First-principles data

formula & symmetry & case & theory & remark & average volume per atom [Å³/atom] & expt. \\
\hline
NiWSb2 & P63/mmc, no. 194 & - & GGA-PBEsol & - & 18.4 & - \\
TaNb2Cr2N5 & Imm2, no. 44 & - & PET-OMat-S (machine-learned potential) & - & 10.1 & - \\
Sb2AlP2As & I4/mmm, no. 139 & - & GGA-PBEsol & - & 20.4 & - \\
LaGa6Al & P4/mmm, no. 123 & +2% uniaxial strain along [110] & PET-OMat-S (machine-learned potential) & - & 20.6 & - \\
Pb2Sn2S3Te & Pmm2 & -3.6% uniaxial strain along [100] & r²SCAN & - & 27.9 & - \\
Ta3ZnN & Cmcm & at 2 GPa & r²SCAN & - & 14.0 & - \\
Ta2PdSi2 & P4/mbm, no. 127 & - & SevenNet-l3i5 (machine-learned potential) & - & 15.2 & - \\
Hf3Nb2N5 & C2/m, no. 12 & - & r²SCAN & - & 11.3 & - \\
Mg4Au3Al & R-3m, no. 166 & - & GGA-PBEsol & - & 17.6 & - \\
TiSnTaS6 & R3, no. 146 & +1.6% biaxial strain in the (0001) plane & HSE06+D3(BJ) & - & 20.4 & - \\
BaTiSe3 & Pm-3m, no. 221 & - & HISS & - & 25.3 & - \\
Ba3Mg4Zn2Sb6 & P31m, no. 157 & -2.4% uniaxial strain along [11-20] & GGA-PBEsol & - & 30.1 & - \\
Nb2TiGeC4 & P3m1, no. 156 & - & HSEsol+SOC & - & 13.0 & - \\
TaW2Ti4Nb2 & C2/m, no. 12 & - & MACE-MPA-0 (machine-learned potential) & - & 17.1 & - \\
VReS4 & Cm & at 4 GPa & r2SCAN+D3(BJ) & - & 16.0 & - \\
ScMnNS & P4/mmm, no. 123 & - & LDA & - & 12.4 & - \\
NbMo2Pt2Al4 & C222, no. 21 & at 4 GPa & PET-OMAD-S (machine-learned potential) & - & 15.0 & - \\
CsRbCu2F6 & I422, no. 97 & at 6 GPa & MS-B86bl & - & 14.5 & - \\
NbGe2 & I4/mmm & +1.5% biaxial strain in the (001) plane & r2SCAN+D3(BJ)-ATM+SOC & - & 16.5 & - \\
La2Pd3Au4 & Fmmm, no. 69 & -1% biaxial strain in the (100) plane & r²SCAN & - & 19.8 & - \\
Hf3NbC3N & Amm2 & - & BEEF-vdW & - & 12.0 & - \\
Pt2SnGeSe2 & P21 & -1.5% biaxial strain in the (001) plane & MACE-MPA-0 (machine-learned potential) & - & 19.8 & - \\
Hg8S3Se4Te & P4/mmm, no. 123 & - & r²SCAN & - & 23.6 & - \\
NaCl-type NpSe & - & - & PET-OMat-S (machine-learned potential) & - & 24.5 & - \\
SrCaAu2Sn2 & P-3m1, no. 164 & - & OFR2 & - & 24.8 & - \\
NbCl5 & P63/mmc, no. 194 & - & rev-vdW-DF2 & doubtful: two programs disagree under rev-vdW-DF2 & 31.5 & NbCl5 (C2/m): volume = 26.79 Å³/atom (diffraction) \\
Nb8Mo6FeNi & Fmmm, no. 69 & at 3 GPa & r²SCAN & - & 15.9 & - \\
TiNi5 & Cmmm, no. 65 & - & MEAM (force field) & - & 11.6 & - \\
Pd9AgBi2 & P4/mmm, no. 123 & at 8 GPa & r²SCAN & - & 15.8 & - \\
CrPd2 & P21/m, no. 11 & +1.2% biaxial strain in the (001) plane & GGA-PBEsol & - & 14.2 & - \\
HfAuSiAs & P4/nmm, no. 129 & - & LDA & - & 17.0 & - \\
Li2CdSiS2Se2 & Cc, no. 9 & -0.75% biaxial strain in the (001) plane & r²SCAN & - & 21.9 & - \\